DFT results

[r²SCAN] Sc2InB2N5 [P-1]: atomic volume = 11 Å³/atom
[HISS] delafossite CuInO2 [R-3m], +1.5% shear strain between [1-100] and [11-20] (remark: doubtful): harmonic average of the effective mass of holes over crystal directions = 2.193 mₑ
[HSE06] BaCu3Si [P4/nmm]: calculated band-gap energy = 0.0 eV
[HSE06] BaAl4O7 [C2/c], uniaxial strain ε = +1.2% along [001]: largest Al–ligand distance in the first coordination shell = 1.815 Å, ⟨ε_⊥⟩ = -0.285 %
[WC] Fe3Pt [P2/m]: density of states within about 0.2 eV of the Fermi energy = 0.794 states/eV per atom, average v_F = 3.436 10⁵ m/s, spin polarization near the Fermi level = -43.37 %, maximum atom-resolved spin moment = 2.721 μ_B [expt.: Fe3Pt (Cu3Au type, Pm-3m): ordered moment 2.7 μB (for Fe, 4.2 K, atomically ordered)]
[SCAN+rVV10] SnPt3S4Se4 [P3m1], at p = 0.5 GPa: atomic volume = 21 Å³/atom
[HSE06@PBE] Na2SeO4 (sodium selenate) [Cmcm], uniaxial strain ε = -1.5% along [010]: calculated band-gap energy = 5.5 eV
[HSE06] Al (aluminum) [P6/mmm]: calculated band-gap energy = 0.0 eV [expt.: Al (phase not stated): band gap 0 eV (a metal, no gap)]
[PET-OMat-S (machine-learned potential)] SrCu4P3 [P4/mmm]: G_VRH = 45.86 GPa, aggregate Young's modulus Y (VRH) = 118.5 GPa, stiffness matrix element C11 = 169.2 GPa, stiffness matrix element C12 = 44.55 GPa, stiffness matrix element C13 = 70.37 GPa, stiffness matrix element C33 = 147.8 GPa
[OFR2] FePt6Pd [Pmm2]: density of states within about 0.2 eV of the Fermi energy = 1.236 states/eV per atom, spin polarization near the Fermi level = -12.08 %, maximum atom-resolved spin moment = 3.267 μ_B
[PBEsol+DMFT] gupeiite (triiron silicide), uniaxial strain ε = -3% along [111]: largest long-lived d-shell local moment in the paramagnetic state = 2.275 μ_B, max. d-shell μ_inst = 2.561 μ_B
[r²SCAN] In3VO7 [R3m], under biaxial strain of +2% in the (0001) plane: atomic volume = 15 Å³/atom
[MACE-MPA-0 (machine-learned potential)] Sc2IrAgAl4 [Amm2], -1.5% biaxial strain in the (010) plane: E(ε) − E(0) = 4.282 meV per atom, avg. in-plane stress (+ = tension) = -2.691 GPa
[HSE06] Zr6PdSe2 [P-62m] (remark: without LO-TO splitting): top zone-centre optical mode = 235 cm⁻¹
[HSE06] In3Ga2As3Sb2 [Imm2], uniaxial strain ε = -1.5% along [010]: calculated band-gap energy = 0.3 eV
[PET-OMAD-S (machine-learned potential)] CaSn2Bi2 [R-3m], under biaxial strain of -3% in the (10-10) plane: E(ε) − E(0) = 10.22 meV per atom, avg. in-plane stress (+ = tension) = -1.756 GPa
[r²SCAN] TaO [I-4m2] (remark: doubtful): atomic volume = 13 Å³/atom [expt.: TaO (Fm-3m): volume 10.50 Å³/atom (diffraction)]
[LDA] wurtzite gallium phosphide [P63mc], at p = 6 GPa: effective mass of electrons = 0.31 mₑ [expt.: GaP (zincblende, F-43m) at ambient pressure: electron mass 0.35 m_e]
[HSE06] Ta3Ir3Ge2Si [P-62m] (remark: doubtful: it includes the strain energy of another functional's geometry): enthalpy of formation = -0.6 eV per atom
[r²SCAN] VAg5 [P2/m], at p = 6 GPa: atomic volume = 16 Å³/atom
[HSE06] SrCaPb2Te4 [Cmmm]: total-energy difference E − E(ordered P2/m) = -26.93 meV per atom
[rVV10] C6H16Cu2N2O12 [P-1], at p = 1.5 GPa: lowest q = 0 optical phonon frequency ν_opt (minus sign if imaginary) = 68.55 cm⁻¹
[r²SCAN] NiCu15 [P-6m2]: density of states within about 0.4 eV of the Fermi energy = 0.382 states/eV per atom
[r²SCAN] Ge2SnSiO8 [Pmmm], -2% uniaxial strain along [001]: harmonic average of the effective mass of holes over crystal directions = 1.409 mₑ, E(ε) − E(0) = 6.533 meV per atom, uniaxial stress (tension positive) = -10.41 GPa
[PET-MAD-S 1.6 (machine-learned potential)] CoNb6 [I4/mmm]: atomic volume = 17 Å³/atom
[PET-OMAD-S (machine-learned potential)] NbMo [Pm-3m], -2% uniaxial strain along [110]: E(ε) − E(0) = 2.882 meV per atom, uniaxial stress (tension positive) = -2.827 GPa
[HSE06] BaIrRhO6 [P-31m] (remark: doubtful: a missing or small moment may come from starting with too little spin, or none): maximum atom-resolved spin moment = 0.041 μ_B
[WC] TiRh5 [Cmmm]: density of states within about 0.2 eV of the Fermi energy = 1.083 states/eV per atom
[v2-sregTM] B5N3As2 [Cm] (remark: doubtful: the gap is so narrow that the bands may be crossed or inverted): calculated lowest direct band-gap energy E_dir = 0.365 eV
[vdW-DF-cx] Nb5Te2 [I4/mmm], under biaxial strain of +2% in the (001) plane: density of states within about 0.2 eV of the Fermi energy = 0.866 states/eV per atom
[PBEsol] LuNdO2 [R-3m]: density = 10.55 g/cm3, mean distance to the closest neighbouring atom = 2.337 Å, length of lattice vector a = 3.337 Å, lattice parameter c = 17.20 Å, average Lu-site bond length (6 nearest neighbors) = 2.265 Å
[evGW0@r2SCAN] Ti3Pt4Bi4 [I-42m], -1% biaxial strain in the (100) plane: calculated band-gap energy = 0.7 eV